Calculations on Y4CON2 (space group R-3m) with PBEsol yield an elastic shear modulus of 101 GPa and a modulus of elasticity of 248 GPa.
When Sr2CdTeO6 (P21/c) is measured, the band gap is 3.8 eV (powder, diffuse reflectance). With an optimally tuned hybrid with spin-orbit coupling, we obtain for Sr2CdTeO6 (space group P21/c) a calculated energy gap of 4.4 eV.
With r2SCANh, we obtain for NiPtS2 (space group Pmna) a formation energy per atom of -0.6 eV atom⁻¹.
With HSE06+D3, we obtain for BSF (space group P63mc) a static dielectric constant ε0 of 5.
Calculations on RuCu7H6 (space group Fm-3m) (spin-orbit: if heavy) with anisotropic Eliashberg theory in r2SCAN yield a Tc (anisotropic Eliashberg, r2SCAN, any SOC correction included) of 8.4 K.
With r2SCAN, without spin-orbit coupling, over all directions, we obtain for SrAc2H4S2 (space group I4/mmm) an electron effective mass of 1.00 m₀.
When Cu3VO4 (I-42m) is measured, the optical gap is 1.17 eV (roughly, at an unstated temperature, by diffuse reflectance, on a powder). Calculations on copper(I) vanadate (Cu3VO4) (space group I-42m) with HSE06 yield a calculated energy gap of 1.8 eV.
Calculations on YMg5Al9C10 (space group P1) with r2SCANh (remark: without LO-TO splitting) yield an ω_max(Γ) of 760 cm^-1.
Calculations on YTa2O5N (space group P21) with r2SCAN yield a magnetic moment of 0.0 μB per atom.
With PBEsol, we obtain for Rb4O (space group Pbam) an electron-phonon resistivity at room temperature along the direction of highest conductivity of 7.73 μΩ cm, a resistivity anisotropy ρ_max/ρ_min of 4.22, a phonon-limited electrical resistivity at 77 K from the Ziman formula of 3.20 μΩ cm, a temperature coefficient of the phonon-limited resistivity at room temperature of 0.348 % per K, a Drude relaxation time at room temperature of 54.8 fs and a DFT-PBEsol intraband plasma frequency of 2.42 eV.
In experiments on SrZn2Sb2 (P-3m1), the thermal conductivity is 1.9 W/(m K) (polycrystal, 330 K, less the electrons' part). Calculations on SrZn2Sb2 (space group Pnma) (temperature: 300) with Boltzmann equation in r2SCAN+rVV10 yield an average κL at room temperature (BTE, r2SCAN) of 1.03 W/(m K), a smallest principal value of the lattice thermal conductivity tensor at room temperature from the Boltzmann transport equation with r²SCAN of 0.66 W/(m K), an anisotropy factor κ_lat(max)/κ_lat(min) at room temperature from the BTE with the r2SCAN meta-GGA of 2.52, a mean relative spectral width of the phonon modes at room temperature from Boltzmann transport theory at the r²SCAN level of 3.72 % and a ratio of coherence conductivity κc to total lattice thermal conductivity κL at room temperature (BTE with the r2SCAN functional) of 18.26 %.
With PBEsol, we obtain for the LuNiZnGe2 (1 0 3) surface (space group I-4m2) (NSP calculation) a specific surface energy of 1.0 J m-2.
Calculations on RaSiO3 (space group P-1) with Slack's formula on r2SCAN's elastic constants yield a Slack-model lattice thermal conductivity κL at room temperature of 0.5 W/(m K).
Calculations on Pt2IrTeSe5 (space group Pm) (temperature: 300) with Boltzmann equation in the hybrid HSE06 yield an orientationally averaged κph at room temperature from the BTE with HSE06 force constants of 22.75 W/(m K), a HSE06 Boltzmann-transport lattice thermal conductivity κl along the poorest-conducting direction at room temperature of 3.81 W/(m K), a κL anisotropy (max/min) at room temperature from the HSE06 phonon BTE of 12.10, an average fractional linewidth Γ/ω at room temperature from the HSE06 phonon BTE of 0.27 % and a HSE06 BTE fraction of phonon thermal conductivity arising from intermode tunneling at room temperature of 0.35 %.
With r2SCAN, we obtain for Sr8Zr3TiGe4O24 (space group Pm-3m) a bulk modulus B0 of 185 GPa.
With r2SCAN+rVV10, we obtain for TaZn3 (space group Pm-3m) a magnetic moment of 0.0 μB per atom.